DFT results

Compound  Symmetry  System  experimental value  Theory  Result
Nb₂CaO₄  Pnnm, No. 58  -  -  HSE  theoretical E_g (direct) 1.99 eV
Lu2PaS4  P2/m  no spin  -  r²SCAN  ΔH_f -2.08 eV per atom
Ac3SbO3F3  R3m  -  -  r²SCAN+rVV10  magnetic moment 0.00 Bohr magnetons per atom
cobalt metaborate (CoB₂O₄)  C2/c, No. 15  -  -  r²SCAN+U  density ρ 4.35 g/cm³
CuNi₄YP₃  Cmcm, No. 63  -  -  r²SCAN  atomic volume 13.1 A^3/atom
MnBaP₂  Amm2, No. 38  -  -  r²SCAN  atomic volume 23.9 A^3/atom
Ta3Os5  I4/mmm  -  -  GGA-PBE  atomic volume 15.7 A^3/atom
Cu₂AgAcRa₂O₇  Pmmm, No. 47  -  -  r²SCAN  magnetic moment 0.00 Bohr magnetons per atom
CrTa3O6  P63/mcm  -  -  GGA-PBE  atomic volume 11.6 A^3/atom
Ni₂CuTeO₆  P1̄, No. 2  -  -  r²SCAN  ΔH_f -1.06 eV per atom
Be₂Ni₄KAs₂  P4/mmm, No. 123  -  -  r²SCAN  density ρ 5.55 g/cm³; energy above the convex hull of competing phases 44 meV/atom; cohesion energy 4.06 eV per atom; DOS(E_F) 0.39 per eV per atom
CaBi2S4  R-3m  -  -  HSE06+D3  theoretical E_g (direct) 1.78 eV; density ρ 5.73 g/cm³; energy above the convex hull of competing phases 51 meV/atom
Ir₃Ta₂Hf₃  P6₃/mcm, No. 193  -  -  GGA-PBEsol  density ρ 17.20 g/cm³; DOS(E_F) 0.86 per eV per atom
Mn₂V₃  P4/nmm, No. 129  -  -  r²SCAN  density ρ 6.54 g/cm³; cohesion energy 4.22 eV per atom; DOS(E_F) 0.824 per eV per atom
lithium thiogermanate (Li₄GeS₄)  I4̄2m, No. 121  -  -  r²SCAN  magnetic moment 0.00 Bohr magnetons per atom
Al₇Ni₃Yb₆O₂₄  I4̄3d, No. 220  double counting: following, kelvin: 1200  -  PBEsol+DMFT at 1200 K with no 4f levels on trivalent Yb  share of the density of states projected onto magnetic ions at the poorer gap edge in dynamical mean-field theory (0 if there is no gap or a wide band sets it) 47 %
Ni₆MgGe₆  P6/mmm, No. 191  -  -  r²SCAN  atomic volume 13.2 A^3/atom
Bi₂Cs₃I₆Cl₃  P3̄m1, No. 164  -  -  GGA-PBE  atomic volume 45.4 A^3/atom
Pb₂Rh₃Lu  P3̄m1, No. 164  -  -  r²SCAN  density ρ 13.51 g/cm³; energy above the convex hull of competing phases 70 meV/atom; cohesion energy 4.78 eV per atom; DOS(E_F) 0.67 per eV per atom
molybdenum tribromide (MoBr₃)  P6̄2m, No. 189  -  -  r²SCAN+rVV10  theoretical bandgap energy 1.87 eV
Sm3Rh2  R-3  -  volume 24.08 Å³/atom (diffraction)  GGA-PBE  atomic volume 24.8 A^3/atom
ordered CaSe₀.₅S₀.₅  R3̄m, No. 166  -  -  r²SCAN+rVV10  ΔH_f -2.40 eV per atom
half-Heusler AlLiSi  -  -  -  HSE  theoretical E_g (direct) 2.29 eV
In₂BeAt₄  Fd3̄m, No. 227  -  -  HSE  theoretical E_g (direct) 1.97 eV
PtLaSi  P2₁3, No. 198  -  -  r²SCAN  density ρ 8.94 g/cm³; energy above the convex hull of competing phases -75 meV/atom; cohesion energy 6.00 eV per atom; DOS(E_F) 0.46 per eV per atom
MnSrCl₅  Pmmm, No. 47  -  -  r²SCAN linear response, Monte Carlo  Néel temperature from linear-response theory 100 K
ordered Cs₀.₅K₀.₅O  Pmn2₁, No. 31  -  -  r²SCAN  magnetic moment 0.00 Bohr magnetons per atom
Nb₂ZrTe₆  P3̄1m, No. 162  -  -  PET-OMat, harmonic (on a structure that the potential relaxed and DFT didn't)  wavenumber of the lowest-lying q = 0 optical phonon computed with an ML potential (negative for an unstable mode) 73 cm-1; ω_max(Γ) (MLIP, no LO-TO splitting) 242 cm-1; lowest phonon frequency at cell-doubling wavevectors from a machine-learning potential (negative if imaginary) 15 cm-1; wavenumber of the largest imaginary mode from a machine-learned force field (written as negative, 0 if absent) 0 cm-1; maximum phonon frequency (machine-learning potential) 246 cm-1; average vibrational frequency calculated with a machine-learned force field 120 cm-1
Mn2(SO4)(OH)2  C2/c  -  volume 10.66 Å³/atom (diffraction)  r²SCAN+U+rVV10  atomic volume 10.5 A^3/atom
SbAsP2Se6  Cm  -  -  HSE  theoretical E_g (direct) 0.87 eV
CaReSiO5  C2/c  -  -  r²SCAN  energy above the convex hull of competing phases 78 meV/atom
wurtz-stannite CdLi₂GeO₄  -  -  -  GGA-PBE  magnetic moment 0.00 Bohr magnetons per atom